Calculated properties

Sc₂Te₃ (Fddd), +2.4% shear strain between [100] and [001] / r2SCAN meta-GGA / ΔE vs. the undeformed cell: 1.596 meV/atom / tangential stress: 0.703 GPa
Zr₂NbB₆ (R3̄m) / rMS-RPBEl / mean atomic volume: 10 Å3/atom
MgSn₂As₂ (Cmc2₁), +2% uniaxial strain along [100] / GGA-PBEsol / a-axis lattice constant: 4.505 Å / b: 16.00 Å / c: 6.645 Å / crystallographic density Dx: 5.706 g/cm^3 / average nearest-neighbor distance ⟨dNN⟩: 2.772 Å / minimum first-shell coordination distance d_min of As: 2.692 Å
TaNb₃As₂P₂ (Cm) / GGA-PBEsol / mean atomic volume: 16 Å3/atom
CsMg₃CdAs₃ (Pmm2) / HSE06 hybrid DFT / computed Eg^dir: 1.890 eV
V₅CoSi₂ (P4̄m2) / r2SCAN meta-GGA / electronic density of states near the Fermi level (within about 0.2 eV): 0.723 states/eV per atom
Cu₂ZnSnS₃Se (Cc) / HSE06 hybrid DFT / electronic density of states near the Fermi level (within about 0.4 eV): 0.128 states/eV per atom
TaGe₂ (Pnma) / r2SCAN meta-GGA / first-shell Ta bond distance (max.): 2.911 Å
vacancy-ordered double perovskite Cs₂TeBr₆, +1.5% uniaxial strain along [001] / HSE06 hybrid DFT / computed Eg^dir: 3.034 eV
RbInBiH (P3m1) / DFT-LDA / formation enthalpy: -0.3 eV per atom
C₃₈H₂₂ (P2₁/c) / rVV10 / mean atomic volume: 10 Å3/atom [observed: volume 10.64 Å³/atom (173 K, diffraction)]
NiPd5 (C2/m) / MACE-MPA-0 (machine-learned potential) / mean atomic volume: 15 Å3/atom